DFT-PBE predicts that SrCoSn in Pnma has a net magnetization of 0.1 μB/atom.

PET-MAD-S 1.6 (machine-learned potential) gives hexagonal MoP a formation enthalpy of -0.7 eV/atom.

DFT-PBEsol gives half-Heusler YNiBi a bulk modulus K of 90 GPa.

DFT-PBEsol gives Ca₄Mg₇Zn in Amm2, no. 38 (-1% biaxial strain in the (001) plane) a distance from zinc to the furthest atom in its first coordination sphere of 3.521 Å and a strain perpendicular to the (001) plane of 0.594 %.

MACE-MPA-0 (machine-learned potential) gives HfZr2NbO8 in P-4m2 (+3% uniaxial strain along [100]) a mean atomic volume of 12 Å^3/atom.

DFT-PBE gives Zr₄Al₃ in P6/mmm, no. 191 (-2.4% biaxial strain in the (0001) plane) a mean atomic volume of 19 Å^3/atom.

DFT (LDA) predicts that LuHf₂NbO₈ in Cmm2, no. 35 has a formation enthalpy of -3.7 eV/atom.

SevenNet-l3i5 (machine-learned potential) gives anatase-type ZrO₂ in I4₁/amd, no. 141 a ΘD (elastic) of 388.1 K.

DFT (LDA) gives Zn₆AlSn in R-3m, no. 166 a theoretical band gap of 0.0 eV.

DFT-PBE predicts that an isolated sheet of WTe₂ has an electron affinity of 3.6 eV.

DFT-PBEsol predicts that PtMoSe3Te in P3m1 has a theoretical band gap of 0.0 eV.

DFT-PBE predicts that Sr₂HfSnO₆ in I4/m, no. 87 has a theoretical lowest direct band-gap energy E_dir of 4.575 eV.

PBE+D3(BJ) gives Sn in Pm-3m, no. 221 (remark: doubtful) a density of electronic states g(E) within roughly 0.2 eV on either side of the Fermi level of 0.576 states/eV per atom.

vdW-DF2 predicts that TaNbC₂ in P-6m2, no. 187 has a theoretical band gap of 0.0 eV.

DFT-PBEsol gives Si in Ia-3 (remark: doubtful) a ΘD (elastic) of 609.6 K. In the lab, it shows a Debye temperature of 517 K (polycrystal, calorimetric, low-temperature heat capacity).

DFT-r2SCAN predicts that Cs₂KInI₆ in Fm-3m, no. 225 (+2.4% biaxial strain in the (001) plane) has a mean atomic volume of 51 Å^3/atom.